Calculated properties

| compound | space group | case | method | remark | result | measured |
|---|---|---|---|---|---|---|
| Bi2MnTe4 | P-1 | neutral Bi antisite on the Te site (site 3 of 4), vs. pure elements, 28 atoms/cell | MACE-MPA-0 (machine-learned potential) | not the ground state | defect formation energy 0.72 eV | - |
| Cd2Zn4S5Se | Cm | neutral Se interstitial, 36-atom cell | HSE06 | - | calculated largest energy gap near the Fermi level 1.752 eV; calculated energy gap between occupied and unoccupied states 1.752 eV | - |
| SnLa2CaN | P2/m | C incorporated on the N sublattice, 1 out of 6 | r2SCAN | - | density of states within about 0.4 eV of the Fermi energy 0.410 states/eV per atom | - |
| Mn2AsSb | P-6m2 | - | HSE06 | - | density of states within about 0.2 eV of the Fermi energy 0.247 states/eV per atom; spin polarization near the Fermi level 59.44 %; largest atomic spin magnetic moment 4.240 Bohr magnetons | - |
| monoclinic CaGe2O5 | - | Cr incorporated on the Ge sublattice (6-fold site), 1 out of 8 | DD-r2SCANH | - | calculated largest energy gap near the Fermi level 4.123 eV; calculated energy gap between occupied and unoccupied states 4.123 eV; net spin magnetisation per cell 2 Bohr magnetons; largest atomic spin magnetic moment 1.861 Bohr magnetons | - |
| Mg2PN3 | Cmc21 | Co incorporated on the P sublattice, Co doping level: 12.5% | HSE06 | - | calculated largest energy gap near the Fermi level 2.423 eV; calculated energy gap between occupied and unoccupied states 2.423 eV | undoped Mg2PN3 (Cmc21): band gap = 5.3 eV (powder, N K-edge X-ray emission and absorption spectroscopy) |
| AlIn3As4 | R-3m | neutral Al antisite on the In site (site 1 of 2), 32-atom supercell | r2SCAN | - | density of states within about 0.4 eV of the Fermi energy 0.441 states/eV per atom | - |
| GaCuDy2 | P4/mmm | - | HSE06 | not the ground state | calculated energy band gap 0.00 eV | - |
| CsLiSnCl6 | P312 | (11-20) surface, 13.0 Å film | HSE06 | - | surface formation energy 0.18 J/m2 | - |
| CdBa2Se2F2 | P-4m2 | neutral missing Se atom, 28-atom supercell | HSE06 | - | calculated largest energy gap near the Fermi level 1.356 eV; calculated energy gap between occupied and unoccupied states 1.356 eV | - |
| In2RhS4 | Imma | P incorporated on the S sublattice (next to 3 In and 1 Rh), 1 out of 16 | HSE06 | - | substitution energy 0.74 eV | - |
| CoScCa3O6 | R-3c | Mg incorporated on the Co sublattice, 1 out of 4 | BLYP | doubtful: it includes the strain energy of another functional's geometry | substitution energy -2.83 eV | - |
| Cu9Ag(100) surface | C2/m | d_slab = 12.1 Å | r2SCAN | - | surface formation energy 1.81 J/m2 | - |
| KAuTe | P63/mmc | - | HSE06 | - | formation enthalpy -0.74 eV/atom | - |
| InGaBi2 | C2/m | (110) surface, 12.8 Å film | PBEsol | doubtful | density of states within about 0.2 eV of the Fermi energy 0.410 states/eV per atom | - |
| HgZn3Se3Te | P3m1 | Bi substituting for Te, 1 in 4 | r2SCAN | doubtful: the moment doesn't fit the electron count, so bands are partly filled on this k-mesh | net spin magnetisation per cell 0.667 Bohr magnetons; largest atomic spin magnetic moment 0.147 Bohr magnetons | - |
| B3NPAs(010) surface | Cm | d_slab = 8.9 Å | HSE06 | - | E_vac − E_VBM 5.93 eV | - |
| Mg3AlSc2Cd2 | Immm | - | PBEsol | doubtful: the cell and its end members may not have kept one structure | enthalpy of mixing ΔH_mix from the I4/mmm end members Mg2ScCd and Al2ScCd -25.30 meV/atom | - |
| Al5Ni3Pt2(101) surface | P4/mmm | d_slab = 11.6 Å | HISS | - | WF 4.35 eV | - |
| SnRh3 | Pm-3m | - | PBEsol | - | B0 232 GPa | - |
| Cu3Ag7 | P4mm | - | PBEsol | - | min. optical phonon freq. at Γ (imag. as negative) 41.34 cm^-1 | - |
| LiNbO3-type lithium tantalate | - | Nb incorporated on the Li sublattice, 1 out of 8 | r2SCAN | doubtful | largest atomic spin magnetic moment 0.892 Bohr magnetons | - |
| Ga4ZnMn5(101) surface | P4/mmm | d_slab = 7.9 Å | HSE06 | - | density of states within about 0.2 eV of the Fermi energy 0.339 states/eV per atom; spin polarization near the Fermi level -10.37 %; largest atomic spin magnetic moment 4.375 Bohr magnetons | - |
| In3PAs2(10-10) surface | P-3m1 | d_slab = 6.8 Å | MS-B86bl | - | WF 4.12 eV | - |